DFT-r2SCAN run on Ba5CAs2 in I-42d (remark: the magnetic order is undecided) finished: maximum atomic magnetic moment μ_max = 0.05 μB, magnetization = 0.02 T
DFT-r2SCAN run on Hf2Ta2HgSi (101) surface in F222 finished: specific surface energy = 2.05 J m-2
DFT-r2SCAN run on Co6AlGe in P4/mmm finished: maximum atomic magnetic moment μ_max = 1.98 μB, magnetization = 1.18 T, magnitude of the spin polarisation of the Fermi-level density of states = 15 %, ferromagnetic stabilization energy relative to the lowest competing magnetic order = 150 meV per magnetic atom
DFT-r2SCAN run on AlPO4 in Cmmm finished: elastic shear modulus = 194 GPa, Young's modulus = 467 GPa; vs lab value: AlPO4 (α-quartz type, P3121): shear modulus 33.02 GPa (298 K, Hill average from single-crystal constants, ultrasonic pulse)
DFT-r2SCAN run on TiAu6 in C2/m finished: density = 17.02 g/cm3, E_compound − E_competing phases = 3 meV atom⁻¹, cohesive energy (E_coh) = 3.82 eV per atom, Fermi-level density of states = 0.34 per eV per atom
r²SCAN+rVV10 run on Re2RuZn2P3 in P3m1 finished: net spin moment = 0.00 μ_B/atom
DFT-PBEsol run on Ti7Mn8Ga in Pm-3m finished: net spin moment = 0.43 μ_B/atom
DFT-r2SCAN run on In2Sn3Si2 in Cmc21 finished: V/N = 27.3 Å3/atom
DFT-r2SCAN run on CoNiPd2 in P4/mmm finished: maximum atomic magnetic moment μ_max = 2.18 μB, magnetization = 0.80 T, magnitude of the spin polarisation of the Fermi-level density of states = 79 %, ferromagnetic stabilization energy relative to the lowest competing magnetic order = 37 meV per magnetic atom
DFT-r2SCAN run on NiIn4C2 in P-3, no spin finished: V/N = 19.1 Å3/atom
DFT-r2SCAN run on CuSi2P3 in Imm2, no spin finished: elastic shear modulus = 63.9 GPa, Young's modulus = 160 GPa
DFT-r2SCAN run on Ag12Au4Te7Se in P1 finished: V/N = 23.5 Å3/atom
r²SCAN+rVV10 run on IrZn2Sb in P21 finished: V/N = 17.1 Å3/atom
DFT-r2SCAN run on VMnFeGa in F-43m finished: density = 7.22 g/cm3, E_compound − E_competing phases = 48 meV atom⁻¹, cohesive energy (E_coh) = 4.05 eV per atom, Fermi-level density of states = 0.77 per eV per atom
r²SCAN+rVV10 run on Ag2MnSe3S in P21/m finished: V/N = 20.4 Å3/atom
DFT-r2SCAN run on FeZn in P4/mmm finished: maximum atomic magnetic moment μ_max = 2.73 μB, magnetization = 1.17 T, magnitude of the spin polarisation of the Fermi-level density of states = 38 %, ferromagnetic stabilization energy relative to the lowest competing magnetic order = 49 meV per magnetic atom
r²SCAN+rVV10 run on 1T'''-MoS2 in P31m finished: V/N = 18.5 Å3/atom; vs lab value: MoS2 (R3m): volume 17.68 Å³/atom (diffraction)
DFT-r2SCAN run on BiGeSbO6 in P312 finished: V/N = 12.8 Å3/atom
DFT-r2SCAN run on HfVZn2 in P-4m2 finished: net spin moment = 0.20 μ_B/atom
DFT-r2SCAN run on Rh3PtAl4 in P4/mmm finished: V/N = 13.5 Å3/atom
r²SCAN+rVV10 run on Cs10Rb2TiPb5Sn3S4 (110) surface in P21/m finished: specific surface energy = 0.16 J m-2
r²SCAN+U run on CoPtGa2O6 in C2/c finished: calculated E_gap = 1.66 eV
DFT-r2SCAN run on V4Si in R32 finished: net spin moment = 0.00 μ_B/atom
r²SCAN+DMFT at 600 K with J = 0.65 eV and a fixed double counting, paramagnetic run on Ti4FeCoRh4Sn4 in P-42m, j: 0.65, double counting: fixed, bands: r2scan, kelvin: 600 finished: DMFT gap in the paramagnetic phase = 0.0 eV, DMFT long-time local moment along one axis in the paramagnetic state, maximum over sites = 0.75 μB, highest DMFT-calculated instantaneous local moment along the quantization axis = 1.63 μB